Calculated properties

compound; space group; system; functional; result; observed
MgCdZn2O4; #6; -; MACE-MPA-0 (machine-learned potential); enthalpy of formation -1.7 eV/atom; -
MgLiP; #189; -; HSEsol; calculated E_gap 0.9 eV; MgLiP (cubic MgAgAs type (C1b, half-Heusler), F-43m): band gap = 2.3 eV (powder, 300 K, UV-Vis diffuse reflectance)
BeZnSe2; P3m1; -; PBE+D3(BJ); cell volume per atom 20 Å^3/atom; -
ordered Ta0.25Nb0.75N; #5; +0.75% shear deformation between [100] and [001]; PBEsol; "energy relative to the unstrained structure 0.545 meV per atom; shearing stress 2.207 GPa"; -
hexagonal InGaO3; #194; -; PBE; cell volume per atom 12 Å^3/atom; volume = 11.42 Å³/atom (diffraction)
Hg2AuBi; F-43m; at 6 GPa; PW91; "near-Fermi-level density of states (DOS, window half-width ≈ 0.2 eV) 0.471 states/eV per atom; average vF 8.242 10⁵ m/s"; -
face-centered cubic palladium; -; -; PBEsol; "near-Fermi-level density of states (DOS, window half-width ≈ 0.2 eV) 2.249 states/eV per atom; average vF 2.774 10⁵ m/s; Voigt–Reuss–Hill shear modulus 54.57 GPa; isotropic Young's modulus in the Voigt–Reuss–Hill (VRH) scheme 151.2 GPa; C11 257.2 GPa; C12 200.1 GPa"; shear modulus = 50 GPa (fcc, 298 K, annealed), Young's modulus = 112 GPa, C11 = 227 GPa (cubic, single crystal, 298 K, adiabatic), C12 = 176 GPa (cubic, single crystal)
Zr4In2BO; #164; -; PET-OMAD-S (machine-learned potential); cell volume per atom 18 Å^3/atom; -
In2GaP3; #44; +4.5% shear deformation between [010] and [001]; PBE0@PBE; calculated direct band gap 2.100 eV; -
MgCuO2; #166; -; PBE; wavenumber of the lowest-lying optical phonon at the Brillouin zone centre (negative if imaginary) 184.8 cm⁻¹; -
WCrO6; Pmma; -; PBE; enthalpy of formation -1.8 eV/atom; -
LaBiAl2O6; #123; -; LDA; "D_calc 7.973 g cm⁻³; mean NN distance 2.016 Å; cell parameter a 3.731 Å; lattice parameter c 7.450 Å; average Bi-site bond length (12 nearest neighbors) 2.637 Å"; -